{"compound": "AlO₄ScZn", "space_group": "R3m", "system": "(112̄0)-oriented surface, d_slab = 6.5 Å", "method": "GGA-PBEsol", "calculated Eg (direct) [eV]": 2.652}
{"compound": "alpha-Ge", "system": "(1 1 1)-oriented surface, H-capped slab of thickness 16.6 Å", "method": "HSE", "calculated Eg (direct) [eV]": 0.839}
{"compound": "AlAsGaSb", "space_group": "Cm", "method": "GGA-PBE", "calculated Eg (direct) [eV]": 0.341}
{"compound": "WMoS2Se2", "space_group": "Cm", "system": "sheet, 3 layers", "method": "r2SCAN+D3(BJ)", "calculated Eg (direct) [eV]": 0.547, "experiment": "WMoS2Se2 (alloy, P63/mmc): optical gap 1.74 eV (nanostructure, UV-Vis absorbance)"}
{"compound": "GeO₄Si", "space_group": "C222₁", "system": "(1 1 0)-oriented surface, d_slab = 10.2 Å", "method": "PBE+D3", "remark": "doubtful: a label or description may not fit the structure that was computed", "calculated Eg (direct) [eV]": 3.858}
{"compound": "CuPt-type AlInP₂", "system": "(112̄0)-oriented surface, d_slab = 4.0 Å", "method": "HSE06@PBE", "calculated Eg (direct) [eV]": 2.900, "experiment": "Al0.5In0.5P (alloy, F-43m): smallest direct gap 2.69 eV (film, 5 K)"}
{"compound": "CuPt-ordered AsGa₂P", "system": "(112̄0)-oriented surface, d_slab = 9.8 Å", "method": "HSE06@PBE", "calculated Eg (direct) [eV]": 1.810, "experiment": "GaP0.5As0.5 (alloy, F-43m): smallest direct gap 2.04 eV (polycrystal, 1e+17 carriers per cm³, 300 K, electroreflectance)"}
{"compound": "AgFO₃S", "space_group": "C2/m", "system": "ultrathin sheet, 1-layer slab", "method": "PBE+D3(BJ)", "calculated Eg (direct) [eV]": 2.335}
{"compound": "wurtzite GeSi", "space_group": "P6₃mc", "system": "(112̄0)-oriented surface, H-capped slab of thickness 7.9 Å", "method": "HSE06@PBE", "calculated Eg (direct) [eV]": 2.848}
{"compound": "AlN", "system": "(001) surface slab, thickness ≈ 10 Å", "method": "LDA (VWN)", "calculated Eg (direct) [eV]": 3.491}
{"compound": "Ba₂LaO₆Ta", "space_group": "C2/m", "method": "HSE06@PBE", "calculated Eg (direct) [eV]": 5.473}
{"compound": "wurtzite SeZn", "space_group": "P6₃mc", "system": "(101̄0)-oriented surface, d_slab = 10.5 Å", "method": "HSE06@PBE", "calculated Eg (direct) [eV]": 2.575, "experiment": "SeZn (P63mc): band gap 2.87 eV (at 15 K, by transmission spectroscopy, on a single crystal)"}